DFT results

orthorhombic AgAl₃ (space group Cmmm, no. 65), +0.8% [010] uniaxial strain / DFT (PBEsol) / longest distance from Al to its first shell of neighbours: 2.875 Å
cubic Mg₃GaN (space group Pm3̄m, no. 221) / DFT (r2SCAN) / volume: 15.4 Å³ per atom
tetragonal PtSn₂ (space group I4/mmm, no. 139) / PBE+D3(BJ) / volume: 21.5 Å³ per atom; vs experimental value: PtSn2 (Fm-3m): volume 22.25 Å³/atom (diffraction)
monoclinic ZrPtS₄ (space group P2/m, no. 10) / PBE+D3(BJ) (remark: without LO-TO splitting) / highest zone-center phonon: 341 cm⁻¹
monoclinic YScIn₂N₄ (space group Cm, no. 8) / DFT (r2SCAN) / electron effective mass: 0.18 electron masses
orthorhombic K₂TlInO₂Se₂ (space group Pmm2, no. 25), strained +1.2% in shear between [100] and [001] / DFT (PBEsol) / mean distance to the nearest neighbour: 2.382 Å / shortest distance from Se to its first shell of neighbours: 2.582 Å / longest distance from Se to its first shell of neighbours: 2.641 Å
germanium monophosphide (GeP), 2D slab / DFT (PBEsol) / lowest optical phonon at the zone centre (negative if imaginary): 61.76 cm⁻¹
brucite-type H₂NiO₂ / LDA+U / volume: 7.1 Å³ per atom; vs experimental value: volume 7.80 Å³/atom (293 K, diffraction)